## SrSWO6 in P3
DFT (PBEsol) results
V/N: 14.3 Å3/atom

## Co4Al4SiGe3 in #107
SevenNet-l3i5 (machine-learned potential) results
V/N: 14.1 Å3/atom

## Mo3Co in #65
MACE-MPA-0 (machine-learned potential) results
V/N: 14.4 Å3/atom

## LaCo2Ga2B in P4/mmm
DFT (PBEsol) results
V/N: 14.7 Å3/atom

## TiSiC2 in #160, ε_[0001] = +1%, uniaxial
DFT (PBEsol) results
V/N: 11.6 Å3/atom

## AlN (aluminium nitride) in #216, P = 3 GPa
DFT-LDA results
V/N: 10.1 Å3/atom
lab value: AlN (P63mc) at ambient pressure: volume = 10.43 Å³/atom (diffraction)

## β-nickel monoaluminide
revTPSS results
V/N: 11.7 Å3/atom
lab value: volume = 11.96 Å³/atom (diffraction)

## Zr7Mo in #123
PET-OMat-S (machine-learned potential) results
V/N: 21.8 Å3/atom

## CsRbH2Se2 in #6
r2SCAN meta-GGA results
V/N: 32.1 Å3/atom

## FeIn3 in #136
r2SCAN meta-GGA results
V/N: 20.8 Å3/atom

## SnGeSe4 in #12
r²SCAN+D3(BJ) results
V/N: 24.6 Å3/atom

## TiTa4 in #166, under biaxial strain of -3.6% in the (0001) plane
DFT-LDA results
V/N: 16.5 Å3/atom